When the (11-20) surface of InAlN2 (R3m) (6.6 Å film) is calculated with HSE06@PBE, the calculated smallest direct gap is 2.211 eV. As measured, Al0.5In0.5N (alloy, wurtzite, P63mc) has an optical gap of 2.56 eV (film, sputtered on sapphire, degenerate n-type 10^20-10^21 cm-3, Burstein-Moss shifted).
We ran DFT-LDA on neutral hydrogen in an interstitial position in Y2O3 (R-3c) (supercell size: 30 atoms) and found that its calculated widest gap near the Fermi level is 2.284 eV and its calculated gap between filled and empty levels is 0.952 eV. When undoped Y2O3 (Ia-3) is measured, the optical gap is 5.61 eV (polycrystal, Tauc analysis of the UV absorption edge).